Calculated properties

[HSE06@PBE] hexagonal lanthanum oxysulfide, +2.4% biaxial strain parallel to (0001): calculated direct band gap = 4.911 eV
[PBEsol] hcp elemental silver (P6₃/mmc), +2% [1-100] uniaxial strain: wavenumber of the lowest-lying optical phonon at the Brillouin zone centre (negative if imaginary) = 70.64 cm-1, total EPC strength λ = 0.144, electronic MFP λe (T = 300 K) = 43.48 nm [experimental value: unstrained Ag (Fm-3m): electron–phonon coupling constant = 0.13 (recommended thermodynamic lambda)]
[PBEsol] fluorite-type strontium chloride, under 1.5 GPa pressure: G_Hill = 16.05 GPa, E_VRH = 43.04 GPa, single-crystal elastic constant C11 = 81.79 GPa, single-crystal elastic constant C12 = 26.71 GPa, single-crystal elastic constant C44 = 11.01 GPa [experimental value: SrCl2 (Fm-3m) at ambient pressure: C11 = 70.2 GPa (195 K, ultrasonic pulse echo), C12 = 17.3 GPa (195 K, ultrasonic pulse echo), C44 = 9.72 GPa (195 K, ultrasonic pulse echo); SrCl2 (fluorite, Fm-3m) at ambient pressure: shear modulus = 16.1 GPa]
[PBEsol] Ag3 Mg4 Tl1 (Im-3m): bulk modulus = 64 GPa
[PBE] CdO (Fm-3m), +2.4% uniaxial strain along [111]: calculated bandgap = 0.0 eV [experimental value: CdO (Fm-3m): optical gap = 2.29 eV (polycrystal, direct, Burstein-shifted, electron concentration 0.9 to 1.6e20 cm-3, photocurrent quantum yield spectra)]
[PBE+D3] gold (Au) (Fm-3m), under 4 GPa pressure: mean density of states in a window of roughly ±0.2 eV centred on EF = 0.279 states/eV per atom, average Fermi velocity = 13.54 10⁵ m/s, free-carrier plasma energy averaged over all directions = 9.046 eV, (ρλ)_avg over directions = 8.275 10⁻¹⁶ Ω m² [experimental value: Au (Fm-3m) at ambient pressure: plasma energy = 9 eV (approximate, Drude plasma energy)]
[PET-OMat-S (machine-learned potential)] galena (PbS) (Fm-3m): atomic volume = 27 A^3/atom [experimental value: volume = 26.06 Å³/atom (250 K, diffraction)]
[PBEsol] L12 Pd₃Au: atomic volume = 15 A^3/atom
[GW (G0W0 from PBE)] B1 strontium sulphide, uniaxial [111] strain of +2.4%, laterally clamped: calculated direct band gap = 4.423 eV [experimental value: unstrained SrS (NaCl type, Fm-3m): smallest direct gap = 4.83 eV (single crystal, 2 K, direct gap at X point)]
[GW (G0W0 from PBE)] zinc-blende cadmium selenide: calculated bandgap = 1.3 eV [experimental value: band gap = 1.7 eV (sphalerite, 300 K, direct)]
[SevenNet-l3i5 (machine-learned potential)] Ga1 In1 Sb2 (C222) (remark: without LO-TO splitting): top zone-centre optical mode = 126 cm-1
[PET-OMat-S (machine-learned potential)] C3 Ta1 Ti1 V1 (I4mm): atomic volume = 10 A^3/atom